Simulation summary

PBEsol0 gives BiSb<sub>3</sub>Te<sub>6</sub> (space group No. 6) a calculated bandgap energy of 0.78 eV. In experiments on BiSb3Te6 (alloy, R-3m), the band gap is 0.17 eV (FTIR absorption edge).
PET-OMAD-S (machine-learned potential) gives Ge<sub>3</sub>Si (space group No. 12) (+0.8% isotropic strain within the (100) plane) a lowest zone-centre optic mode frequency (negative when imaginary) of 83.77 cm-1.
r2SCAN predicts that WNbS<sub>3</sub>Se (space group No. 156) has a mean density of states in a window of roughly ±0.2 eV centred on E<sub>F</sub> of 0.438 states/eV per atom.
PET-OMat-S (machine-learned potential) predicts that C5Si3 (space group P3m1) (at 2 GPa) has a mean atomic volume of 9.2 Å³ per atom.